First-principles data

## LuNaO₂ (space group P6₃/mmc, hexagonal)
PBEsol+D3(BJ) results
computed smallest direct gap: 3.373 eV

## KS₂Sb (space group C2/c, monoclinic), +1.5% uniaxial strain along [010]
DFT (PBEsol) results
computed smallest direct gap: 1.493 eV
expt.: unstrained KS2Sb (C2/c): band gap 1.67 eV (polycrystal, 300 K, database entry flagged as not calculated)

## half-Heusler GeIrTa
HSE06 hybrid DFT results
computed smallest direct gap: 2.499 eV

## As₂BaSr (space group P-6m2, hexagonal), on the lattice of BaCaAs2
HSE06 hybrid DFT results
computed smallest direct gap: 1.167 eV

## S₄Se₂Sn₃ (space group P3m1, trigonal)
r2SCAN+D3(BJ) results
computed smallest direct gap: 1.582 eV

## HgGaAsS (space group R3m)
HISS results
computed smallest direct gap: 1.270 eV
hole mass (harmonic mean over directions): 0.177 m_e

## BaCu₂O₂ (space group I4₁/amd, tetragonal)
HSE06 hybrid DFT results
computed smallest direct gap: 2.606 eV

## CsF₆RbTe (space group P3, trigonal)
DD-RSH-CAM results
computed smallest direct gap: 9.075 eV

## In3GaP4 (space group Amm2), on the lattice of In3GaAs4
r2SCANh results
computed smallest direct gap: 0.921 eV
expt.: In0.75Ga0.25P (P63mc): band gap 1.6 eV (nanostructure, 10 K, photoluminescence assigned to band-to-band emission)

## InGa7Se6S2 (space group P3m1)
DFT-LDA results
computed smallest direct gap: 0.710 eV

## LiIrSe2 (space group R-3m)
DSH results
computed smallest direct gap: 2.054 eV

## Hf₃O₈Si (space group I-42m, tetragonal), on the lattice of Hf3GeO8
DD-RSH-CAM results
computed smallest direct gap: 7.622 eV

## Ag₂GeMgTe₄ (space group I-4, tetragonal)
mBEEF results
computed smallest direct gap: 0.606 eV

## GaI₆In₂Na (space group R-3, rhombohedral)
DD-PBE0 results
computed smallest direct gap: 1.759 eV

## Cs3HF2 (space group P-3m1)
HSE06 hybrid DFT results
computed smallest direct gap: 4.588 eV

## MgTe₄Zn₃ (space group R3m, rhombohedral)
vdW-DF-cx+U results
computed smallest direct gap: 1.456 eV
expt.: MgTe4Zn3 (alloy, F-43m): band gap 2.4 eV (UV-vis-NIR transmittance)